{"compound": "Ga₂Cu₂YLa", "space_group": "P3̄m1", "system": "on the lattice of LaYCu2Si2", "method": "vdW-DF2", "theoretical energy band gap [eV]": 0.0}
{"compound": "InCu₂AgS₄", "space_group": "I4̄2m", "system": "on the lattice of AgCu2GaS4", "method": "PBEsol+DMFT", "theoretical energy band gap [eV]": 0.0}
{"compound": "TiSi₄C₅", "space_group": "I4̄", "system": "+2.4% biaxial strain in the (001) plane", "method": "HSE", "theoretical energy band gap [eV]": 2.8}
{"compound": "Ta", "space_group": "Im-3m", "system": "+1% uniaxial strain along [001]", "method": "r²SCAN", "theoretical energy band gap [eV]": 0.0, "lab value": "unstrained Ta (Im-3m): band gap 0 eV (a metal, no gap)"}
{"compound": "PdBaSiGe₂", "space_group": "I4mm", "system": "+3% biaxial strain in the (100) plane", "method": "HSE", "theoretical energy band gap [eV]": 0.0}
{"compound": "BiSb₃P₄S₄", "space_group": "P1", "method": "HSE06+D3(BJ)", "theoretical energy band gap [eV]": 1.4}
{"compound": "PdSr", "space_group": "R3̄m", "method": "HISS+SOC", "theoretical energy band gap [eV]": 0.0}
{"compound": "CuCrSe2", "space_group": "R3m", "method": "PBEsol+SOC", "theoretical energy band gap [eV]": 0.0}
{"compound": "Th₂NAsO", "space_group": "P3m1", "method": "HSE", "theoretical energy band gap [eV]": 1.5}
{"compound": "BaC2N2Se2", "space_group": "C2/c", "method": "GLLB-SC", "theoretical energy band gap [eV]": 5.9}
{"compound": "Hf₃S₅Se", "space_group": "Cm", "method": "HSE06+D3(BJ)", "theoretical energy band gap [eV]": 1.4, "lab value": "Hf3S5Se (alloy, P-3m1): band gap 1.73 eV (300 K, optical absorption edge)"}
{"compound": "SbSeCl", "space_group": "C2/m", "system": "+2% biaxial strain in the (100) plane", "method": "HISS+SOC", "theoretical energy band gap [eV]": 1.6}
{"compound": "GaAl₂N₂As", "space_group": "P3m1", "method": "MS-B86bl", "theoretical energy band gap [eV]": 0.0}
{"compound": "AuRbCsF₆", "space_group": "Cm", "system": "+1% biaxial strain in the (010) plane", "method": "HSE", "theoretical energy band gap [eV]": 0.0}
{"compound": "GeS2", "space_group": "I-42d", "system": "+2.4% biaxial strain in the (110) plane", "method": "HISS", "theoretical energy band gap [eV]": 4.4, "lab value": "unstrained GeS2 (amorphous): optical gap 3.15 eV"}
{"compound": "Al₆CuRh", "space_group": "Fm3̄m", "method": "HSE", "theoretical energy band gap [eV]": 0.0}